Computed values

r²SCAN+U predicts that rubidium manganate (Rb2MnO4) [Pnma] has an average QTAIM atomic volume of Rb of 25.2 Å^3, an average QTAIM atomic volume of Mn of 7.3 Å^3 and an average QTAIM atomic volume of O of 17.7 Å^3.

DFT (r2SCAN) gives Sc2Rh3Al [Cmmm] a Sc 3d partial density of states at the Fermi level per eV per Sc atom of 0.14, a Rh 4d partial density of states at the Fermi level per eV per Rh atom of 0.11 and an Al 3p partial density of states at the Fermi level per eV per Al atom of 0.15.

r²SCAN + spin-orbit coupling predicts that LiNaS [Pnma] has a valence-band split-off energy of 0.080 eV, a spin splitting of the valence band of 0.00 meV, a valence-band spin-splitting constant of 0.00 eV Å, a conduction-band spin splitting of 0.00 meV and a coefficient α of the linear-in-k spin splitting in the conduction band of 0.00 eV Å.

r²SCAN+rVV10 predicts that TlTbSe2 [R-3m] has an electron effective mass m* of 0.71 m_e.

r²SCAN+U+rVV10 predicts that Br6CsK2Ti [P1] has a shortest Ti–Br distance of 2.60 Å, a shortest K–Br distance of 3.18 Å and a shortest Cs–Br distance of 3.42 Å.

DFT (r2SCAN) predicts that DyN4Sm3 [Pm-3m] has an energy spacing of the two uppermost valence bands of 0.00 eV.

DFT (r2SCAN) predicts that Eu3N8O6P6 [P-3] has a volume per atom of 12.1 A^3/atom.

Experimentally, Ho2CuGe4O12 (P-1) has a volume of 13.06 Å³/atom (diffraction). r²SCAN+U gives Ho2CuGe4O12 [P-1] a volume per atom of 13.1 A^3/atom.

DFT (r2SCAN) gives Ba3Ge4Ir4 [I-43m] a R(450 nm) of 41 %, a R(550 nm) of 44 %, a R(633 nm) of 43 % and a R(650 nm) of 43 %.

hybrid DFT (HSE06) predicts that Ba6AuP3 [P21/m] has a calculated smallest direct gap of 0.31 eV, a calculated E_g^SOC of 0.27 eV and a calculated direct gap E_g,dir with spin-orbit coupling included of 0.36 eV.

r²SCAN+rVV10 gives LaYS3 [P21/m] an electron effective mass m* of 0.54 m_e.

r²SCAN+rVV10 predicts that ClI2InPb [Cmcm] has a calculated direct gap E_g,dir with spin-orbit coupling included of 1.72 eV.

DFT (r2SCAN) gives CuPd2Zn [P4/mmm] a real part ε_1 of the complex permittivity for 633 nm light of -8.7 and an Im(ε) at 633 nm of 18.

DFT (r2SCAN) gives CuZnZr [P-62m] a L* (CIELAB colour) of 82, a CIELAB a* of -1, a b* of 5 and a CIE 1976 a,b chroma of 5.

DFT (r2SCAN) gives IrRu6V5 [Immm] an unscreened Drude plasma frequency ħω_p of 3.23 eV, a lowest of the three principal unscreened plasma energies of 2.55 eV, an energy of the lowest-lying plasmon of 10.96 eV, a solar absorptivity of the opaque material of 34 %, a T_lum (film thickness 10 nm) of 7 % and a width of the energy range where the principal components of Re ε differ in sign of 0.00 eV.

DFT (r2SCAN) gives Al4ErNi [Cmcm] a R(450 nm) of 59 %, a R(550 nm) of 58 %, a R(633 nm) of 57 % and a R(650 nm) of 57 %.

DFT (r2SCAN) predicts that La3PdPt2In3 [P-62m] has a DOS at E_F with SOC of 0.78 per eV per atom.

DFT (r2SCAN) predicts that Ag4Ca3Si4 [Immm] has an interband part of Im ε(ω) at a photon energy of 0.5 eV of 53, an interband part of Im ε(ω) at a photon energy of 0.75 eV of 27, an interband part of Im ε(ω) at a photon energy of 1 eV of 20, an interband part of Im ε(ω) at a photon energy of 1.25 eV of 14, an interband part of Im ε(ω) at a photon energy of 1.5 eV of 11 and an interband part of Im ε(ω) at a photon energy of 2 eV of 8.9.

DFT (r2SCAN) gives BaF2O5TeW [P21/c] a hole effective mass at 12 degrees from the crystallographic c direction of 1.4 m_e, a hole effective mass along b of 2.8 m_e and a hole effective mass m_h* at 12° from the (100) normal of 7.8 m_e.

hybrid DFT (HSE06) gives S3SnSr [Pnma] a calculated smallest direct gap of 1.92 eV, a calculated E_g^SOC of 1.61 eV and a calculated direct gap E_g,dir with spin-orbit coupling included of 1.92 eV.

DFT (r2SCAN) predicts that Mn4RuTi5 [P4/mmm] has a volume per atom of 13.9 A^3/atom.

DFT (r2SCAN) gives GaN4Ti8 [I4/m] an interband part of Im ε(ω) at a photon energy of 3 eV of 14 and an interband part of Im ε(ω) at a photon energy of 5 eV of 8.8.

r²SCAN shifted to the HSE06 gap gives CaO8TeV2 [C2/m] a refractive index at 589 nm in a direction 27° from the a axis of 2.32, a refractive index at 589 nm at 27° to the c axis of 2.36 and a refractive index for 589 nm light polarised parallel to the b-axis of 2.44.

DFT (r2SCAN) predicts that Pt2RhZn [P4/mmm] has an optical absorption per unit volume of a small spherical particle in water between 400 and 700 nm of 13 μm²/μm³ and an optical absorption per unit volume of a small spherical particle in water between 700 and 1350 nm of 3.6 μm²/μm³.